First-principles data

In experiments on Bi2Se3 (R-3m), the bulk modulus is 32.9 GPa (powder, equation-of-state fit). When Bi2Se3 (P21/m, No. 11) is calculated with r2SCAN+rVV10, the bulk modulus B is 27 GPa. When PaPu2F12 (C2/m) is calculated with r2SCAN+U, the total magnetic moment per atom is 0.6 Bohr magnetons per atom. When La4RhSe2S (P2/m, No. 10) is calculated with r2SCAN+rVV10, the position of the reflectivity dip is 540 nm and the minimum reflectance of the dip is 24 %. We ran r2SCAN on LaRhSi2 (Cmcm, No. 63) and found that its average QTAIM atomic volume of La is 21.1 Å^3, its average QTAIM atomic volume of Rh is 20.7 Å^3 and its average QTAIM atomic volume of Si is 17.7 Å^3. When Co2NiGa3 (P-3m1) is calculated with r2SCAN, the number of electrons in occupied 3d states per Co atom is 8.0, the DOS-weighted average of E − EF over occupied Co 3d states is -2.22 eV, the number of electrons in occupied 3d states per Ni atom is 8.9, the DOS-weighted average of E − EF over occupied Ni 3d states is -2.47 eV, the number of electrons in occupied 4s states per Ga atom is 1.1 and the DOS-weighted average of E − EF over occupied Ga 4s states is -8.00 eV. When Sr4O3F2 (C2/m, No. 12) is calculated with r2SCAN, the C44 is 23.8 GPa, the C55 is 23.2 GPa, the C66 is 41.1 GPa, the C15 is -7.8 GPa, the C25 is -5.4 GPa and the C35 is -5.0 GPa. We ran r2SCAN on Ag2ZnAl (Cm) and found that its 400–700 nm absorption cross section per volume of a sphere in water in the small-particle limit is 12 μm²/μm³ and its 700–1350 nm absorption cross section per volume of a sphere in water in the small-particle limit is 4.2 μm²/μm³. When Rb4Cu2BiSb (Amm2, No. 38) is calculated with r2SCAN+rVV10, the calculated minimum vertical band gap in the presence of SOC is 1.19 eV. When Ca2AuZn3Ge4 (P-4m2, No. 115) is calculated with r2SCAN, the R at λ = 450 nm is 54 %, the R at λ = 550 nm is 48 %, the R at λ = 633 nm is 52 % and the R at λ = 650 nm is 52 %. When Zn2FeTeO6 (P1, No. 1) is calculated with r2SCAN+U, the antiferromagnetic ordering temperature is 7.9 K, the T_ord (mean field) is 12 K, the Weiss temperature is -11 K, the bandwidth of the spin-wave dispersion is 1.8 meV, the highest magnon speed is 1.0 km/s and the spin-wave velocity along the slowest direction is 0.30 km/s. When LaPdCuGa2 (I-4m2, No. 119) is calculated with r2SCAN, the R at λ = 450 nm is 41 %, the R at λ = 550 nm is 50 %, the R at λ = 633 nm is 60 % and the R at λ = 650 nm is 61 %. When RbNaAgF6 (C2, No. 5) is calculated with r2SCAN, the Bader partial charge averaged over Rb sites is 0.94 e, the Bader partial charge averaged over Na sites is 0.91 e, the Bader partial charge averaged over Ag sites is 1.79 e and the Bader partial charge averaged over F sites is -0.61 e. We ran r2SCAN+U+rVV10 on LaAg2MnCl8 (P-1, No. 2) and found that its m* of holes at 23° from the normal to (100) is 1.9 mₑ, its effective hole mass 8° away from the [10−1] direction is 4.0 mₑ and its hole effective mass at 15° from the b axis is 8.2 mₑ. When C8H9I3O2Te (P-1) is calculated with r2SCAN+rVV10, the electric field gradient (EFG) Vzz at tellurium nuclei is -43.4 ×10²¹ V/m² and the η of the EFG at Te is 0.91. When BaPt2SnAs (P21/m, No. 11) is calculated with r2SCAN, the average QTAIM atomic volume of Ba is 24.5 Å^3, the average QTAIM atomic volume of Pt is 24.5 Å^3, the average QTAIM atomic volume of Sn is 21.4 Å^3 and the average QTAIM atomic volume of As is 19.3 Å^3. When TiNb (P4/nmm) is calculated with r2SCAN, the density of states at the Fermi energy is 1.31 per eV per atom.